* Rh in P63/mmc: PBE (remark: doubtful) mean Fermi velocity 3.996 10⁵ m/s
* MnCo3 in P4/mmm, (001) biaxial strain, ε = +2%: PBEsol mean Fermi velocity 1.955 10⁵ m/s, spin polarisation near the Fermi level -47.67 %, largest spin moment on one atom 2.987 μB, energy relative to the unstrained cell 5.940 meV/atom, mean in-plane stress, positive in tension 4.254 GPa; vs measured: unstrained Co0.75Mn0.25 (alloy, Fm-3m): ordered moment 0.6 μB (for Co, average moment)
* α-NiS in P63/mmc, (11-20) biaxial strain, ε = +2.4%: PBE+D2 (remark: doubtful) mean Fermi velocity 3.150 10⁵ m/s
* NiAg3 in P4/mmm, uniaxial [110] strain of -1.5%: PBEsol mean Fermi velocity 5.377 10⁵ m/s, energy relative to the unstrained cell 0.730 meV/atom, uniaxial stress, positive in tension -1.040 GPa
* InTlNSb in P3m1: LDA (remark: doubtful) mean Fermi velocity 5.928 10⁵ m/s
* hcp Ir in P63/mmc, (0001) biaxial strain, ε = +2%: LAK (remark: doubtful) mean Fermi velocity 4.753 10⁵ m/s, energy relative to the unstrained cell 19.43 meV/atom
* B2 CoFe in Pm-3m: PBEsol (remark: doubtful) mean Fermi velocity 3.403 10⁵ m/s
* InBi in P4/nmm, uniaxial [001] strain of -2.4%: PBE mean Fermi velocity 6.358 10⁵ m/s, energy relative to the unstrained cell 1.032 meV/atom, uniaxial stress, positive in tension -0.454 GPa